DFT results

| formula | space group | case | functional | calculated VBM–CBM gap [eV] | experimental value |
|---|---|---|---|---|---|
| β-HgS | F-43m | - | PBE0 | 1.15 | HgS (F-43m): optical gap 0.54 eV (film, absorption edge from transmission and reflection) |
| SrZn2Sb2 | P-3m1 | +4.5% biaxial strain in the (0001) plane, other dimensions held | GGA-PBE | 0.00 | unstrained SrZn2Sb2 (P-3m1): band gap 0.27 eV (polycrystal, thermal gap from the Seebeck maximum) |
| rhombohedral BaTiO3 | R3m | - | GW (G0W0 from PBE) | 3.80 | BaTiO3 (P4mm): band gap 3.3 eV (n-type) |
| NiCuGa | P3m1 | on the lattice of NiCuAl | r²SCAN | 0.00 | - |
| ScAlN2 | P-4m2 | -0.75% biaxial strain in the (100) plane | HSEsol | 3.29 | - |
| vacancy-ordered double perovskite Cs2SnCl6 | Fm-3m | -1% biaxial strain in the (001) plane | HSE06@PBE | 3.97 | unstrained Cs2SnCl6 (cubic vacancy-ordered perovskite, Fm-3m): optical gap 4.4 eV (powder, optical absorption) |
| scheelite-type SrMoO4 | I4_1/a | - | GGA-PBEsol | 3.69 | - |
| CaC2-I | I4/mmm | at 20 GPa | r2SCAN+D3(BJ) | 0.60 | - |
| ZnTe | - | -0.5% biaxial strain in the (001) plane | PBE0 | 2.91 | unstrained ZnTe (F-43m): band gap 2.26 eV (bulk) |
| NaLiO | F-43m | - | HSE06@PBE | 4.63 | - |
| GaBAs2 | P-4m2 | - | HSE | 1.21 | - |
| Ir2CS | P6_3/mmc | - | GGA-PBEsol | 0.00 | - |